formula & space group & case & method & remark & result & experiment \\
\hline
HfO$_2$ & No. 61 & - & GGA-PBEsol & - & θ$_D$ from elastic constants 413.5 K & HfO2 (P21/c): Debye temperature 484 K (polycrystal, from elastic constants, from sonic-resonance elastic moduli) \\
Mo$_2$Ta & No. 164 & - & DFT-LDA & doubtful: it includes the strain energy of another functional's geometry & formation enthalpy -0.09 eV atom⁻¹ & - \\
TaLi$_5$O$_5$ & No. 12 & under uniaxial strain of +0.8% in the [100] direction & GGA-PBE & doubtful & effective mass of electrons 0.97 m₀ & - \\
Ba2ScTaO6 & P4/mmm & -3.6% biaxial strain in the (001) plane & r2SCAN meta-GGA & - & lowest q = 0 optical phonon frequency ν$_{opt}$ (minus sign if imaginary) 47.92 1/cm; mean high-frequency relative permittivity 4.654; long-wavelength index of refraction (isotropic average) 2.157 & - \\
Al$_6$N$_5$As & No. 155 & - & rVV10 & - & directional harmonic mean hole mass ⟨1/m$_h$*⟩⁻¹ 0.299 m₀ & - \\
ReW & No. 166 & 16 GPa & GGA-PBE & - & mean density of states in a window of roughly ±0.2 eV centred on E$_F$ 0.861 states/eV per atom; enthalpy difference with respect to the CsCl-type structure 153.3 meV/atom & - \\
IrLaKO$_4$ & No. 107 & - & GGA-PBE & - & formation enthalpy -1.81 eV atom⁻¹ & - \\
hexagonal La$_2$O$_3$ & - & under uniaxial strain of +1% in the [1$\bar{1}$00] direction & GGA-PBE & doubtful & directional harmonic mean hole mass ⟨1/m$_h$*⟩⁻¹ 1.595 m₀ & - \\
Cu$_4$CdZnSi$_2$Se$_8$ & No. 6 & - & GGA-PBEsol & - & volume 21.4 Å^3/atom & - \\
GeSi2O6 & C2 & +1.5% uniaxial strain along [001], other dimensions held & GGA-PBE & - & mean NN distance 1.645 Å; minimum first-shell distance around Ge 1.753 Å; maximum first-shell bond length around germanium 1.756 Å & - \\
In$_{2}$GaAlSbAs$_{3}$ & No. 25 & -1% uniaxial strain along [010] & PW91 & - & volume 27.9 Å^3/atom & - \\
TiPt3Si4 & Pm & at 1.5 GPa & GGA-PBE & - & maximum first-shell bond length around platinum 3.062 Å; relative volume change -0.959 % & - \\
IrTi$_2$TaO$_8$ & No. 47 & - & r2SCAN meta-GGA & - & ρ$_{calc}$ 7.548 g/cm3; mean NN distance 1.966 Å; lattice constant a 3.066 Å; b lattice parameter 6.517 Å; c lattice constant 6.571 Å; Ir-site bond length averaged over the 6 nearest neighbours 2.040 Å & - \\
MoAl & Cmmm & +1.5% uniaxial strain along [100] & GGA-PBEsol & doubtful & average v$_F$ 6.085 10⁵ m/s; E$_{strained}$ − E$_{unstrained}$ 2.083 meV/atom & - \\
AlGaAg & No. 166 & - & PET-OMat-S (machine-learned potential) & - & formation enthalpy 0.01 eV atom⁻¹ & - \\
MoWGeSi$_3$ & No. 38 & under uniaxial strain of -2.25% in the [001] direction & r2SCAN meta-GGA & - & volume 13.6 Å^3/atom & - \\